When Co2AuAgSn4 (space group C2/m, #12) is calculated with HSE06, the ΔE_f is 0.11 eV per atom. When ScNb2O6 (space group P21/c) is calculated with PBEsol, the compression modulus is 205 GPa. When the (11-20) surface of Ca2BiSb (space group R3m) (4.9 Å film) is calculated with MS-B86bl, the EA is 3.38 eV. When a BaCuSbSe3(010) slab (space group P2_1/m, #11) (8.2 Å film) is calculated with HSE06, the calculated smallest direct gap is 1.837 eV. We ran TASK on substitutional Pb on the Te site (Pb_Te) in hexagonal GaTe (1 in 16) and found that its calculated maximum bandgap in the neighbourhood of the Fermi energy is 0.416 eV and its calculated occupied-unoccupied gap is 0.000 eV. Experiment gives GaTe (P63/mmc) a smallest direct gap of 1.45 eV (film, optical transmission). When substitutional Sc on the Hf site (Sc_Hf) (3-fold site) in Cr2Hf2C3 (space group R3m, #160) (25% Sc) is calculated with r2SCAN, the mean density of states in a window of roughly ±0.4 eV centred on E_F is 0.283 states/eV per atom, the spin polarization P close to the Fermi level is 24.44 %, the total spin moment per cell is 8.973 Bohr magnetons and the largest atomic spin magnetic moment is 2.411 Bohr magnetons. We ran mBEEF on neutral antisite Ti on the Zr sublattice (Ti_Zr) (site 1 of 3) in Zr5TiN6 (space group P-3m1, #164) (36-atom cell, from the pure elements) (remark: doubtful: it includes the strain energy of another functional's geometry) and found that its formation energy E_f is 0.39 eV. When Cs4KCuBi2 (space group R-3m, #166) is calculated with PET-OMat-S (machine-learned potential), the cell volume per atom is 47.6 A^3/atom.